First-principles data

At the LDA level, cubic ReMn2Si (space group Fm-3m, No. 225) (remark: doubtful) shows an electronic density of states near the Fermi level (within about 0.2 eV) of 0.675 states/eV per atom.
According to r2SCAN, tetragonal BaPd2P2 (space group I4/mmm, No. 139) (started as I4/mmm) has an electronic density of states near the Fermi level (within about 0.2 eV) of 0.386 states/eV per atom and an energy relative to the P4/mmm phase of 82.68 meV/atom.
According to PBE, Ta2MoSi6 (space group C222) has an electronic density of states near the Fermi level (within about 0.2 eV) of 0.298 states/eV per atom.
According to PBEsol, hexagonal Co2Cu3Al3 (space group P-6m2, No. 187) (on the lattice of Ir2Cu3Al3) has an electronic density of states near the Fermi level (within about 0.2 eV) of 0.729 states/eV per atom and a max. atomic spin moment m_s of 0.000 μB.
At the PBE level, hcp Tc (space group P63/mmc) shows an electronic density of states near the Fermi level (within about 0.2 eV) of 1.055 states/eV per atom and an average band velocity magnitude at E_F of 5.121 10⁵ m/s.
At the optB86b-vdW level, AgGaSeTe (space group P4/mmm) shows an electronic density of states near the Fermi level (within about 0.2 eV) of 0.444 states/eV per atom and an average band velocity magnitude at E_F of 7.867 10⁵ m/s.
According to rev-vdW-DF2, rhombohedral ordered Sn2.5Ge0.5C2 (space group R3m, No. 160) (-0.75% biaxial strain in the (0001) plane) has an electronic density of states near the Fermi level (within about 0.2 eV) of 0.217 states/eV per atom, an energy difference ΔE with respect to the unstrained lattice of 0.554 meV/atom and a mean in-plane stress (negative in compression) of -0.913 GPa.
According to rev-vdW-DF2, NiPTe3 (space group C2/m) has an electronic density of states near the Fermi level (within about 0.2 eV) of 0.641 states/eV per atom.
According to PBE, Y2Ti2O3S3 (space group P-4m2) has an electronic density of states near the Fermi level (within about 0.2 eV) of 0.510 states/eV per atom, a spin polarization near the Fermi level of -12.29 % and a max. atomic spin moment m_s of 0.172 μB.
At the PBEsol level, orthorhombic NbVCSn (space group Pmm2, No. 25) (at 10 GPa) shows an electronic density of states near the Fermi level (within about 0.2 eV) of 0.599 states/eV per atom.
In experiments on Mo (Im-3m), the shear modulus is 122 GPa (bcc), the Young's modulus is 330 GPa (bcc), the C11 is 463.7 GPa (bcc, 298 K) and the C12 is 176 GPa (single crystal, 293 K, ultrasonic). At the revPBE level, Mo shows an electronic density of states near the Fermi level (within about 0.2 eV) of 0.637 states/eV per atom, an average band velocity magnitude at E_F of 7.728 10⁵ m/s, a G_H of 120.2 GPa, a VRH Young's modulus of 312.1 GPa, an elastic stiffness constant C11 of 457.8 GPa and an elastic stiffness constant C12 of 159.0 GPa.
According to PBE, orthorhombic Nb5C2N3 (space group Immm, No. 71) (+1.2% biaxial strain in the (001) plane) has an electronic density of states near the Fermi level (within about 0.2 eV) of 0.429 states/eV per atom, an energy difference ΔE with respect to the unstrained lattice of 4.960 meV/atom and a mean in-plane stress (negative in compression) of 6.156 GPa.
In the lab, MnSi (P213) shows an ordered moment of 0.4 μB (cubic B20, for Mn, 0 K). According to r2SCAN, B20 MnSi (space group P213) has an electronic density of states near the Fermi level (within about 0.2 eV) of 0.366 states/eV per atom, a spin polarization near the Fermi level of -10.76 % and a max. atomic spin moment m_s of 2.172 μB.
According to r2SCAN, TaVMoC3 (space group P3m1) has an electronic density of states near the Fermi level (within about 0.2 eV) of 0.536 states/eV per atom.
At the PBE level, tetragonal LiCd2Al2 (space group P4/nmm, No. 129) (remark: doubtful) shows an electronic density of states near the Fermi level (within about 0.2 eV) of 0.355 states/eV per atom.
According to PBE, tetragonal LaCo2GeSi (space group I4mm, No. 107) (-0.75% biaxial strain in the (110) plane) has an electronic density of states near the Fermi level (within about 0.2 eV) of 0.848 states/eV per atom, an energy difference ΔE with respect to the unstrained lattice of 1.379 meV/atom and a mean in-plane stress (negative in compression) of -1.635 GPa.
According to LDA, Ge has an electronic density of states near the Fermi level (within about 0.2 eV) of 0.016 states/eV per atom.
According to PBEsol, Ti4Al2CN (space group P-3m1) (+0.75% biaxial strain in the (0001) plane) has an electronic density of states near the Fermi level (within about 0.2 eV) of 0.436 states/eV per atom, an energy difference ΔE with respect to the unstrained lattice of 1.416 meV/atom and a mean in-plane stress (negative in compression) of 2.301 GPa.
According to PBE, tetragonal ordered PtGe0.4Si0.6 (space group P4/mmm, No. 123) has an electronic density of states near the Fermi level (within about 0.2 eV) of 0.388 states/eV per atom.
At the LDA (VWN) level, rhombohedral ZrWTi2C4 (space group R-3m, No. 166) (+3% biaxial strain in the (0001) plane) shows an electronic density of states near the Fermi level (within about 0.2 eV) of 0.338 states/eV per atom.
According to PBEsol, orthorhombic SrTiPt2Ga2 (space group Imm2, No. 44) (at 0.5 GPa) has an electronic density of states near the Fermi level (within about 0.2 eV) of 0.671 states/eV per atom.
According to r2SCAN, monoclinic NiCuAl2 (space group P2/m, No. 10) (-1% biaxial strain in the (001) plane) has an electronic density of states near the Fermi level (within about 0.2 eV) of 0.334 states/eV per atom and an average band velocity magnitude at E_F of 7.177 10⁵ m/s.
According to r2SCAN, tetragonal RhPd (space group P4/mmm, No. 123) has an electronic density of states near the Fermi level (within about 0.2 eV) of 1.653 states/eV per atom and an average band velocity magnitude at E_F of 3.706 10⁵ m/s.
At the MS2 level, cubic AsS (space group Fm-3m, No. 225) (remark: doubtful) shows an electronic density of states near the Fermi level (within about 0.2 eV) of 0.688 states/eV per atom and an average band velocity magnitude at E_F of 11.15 10⁵ m/s.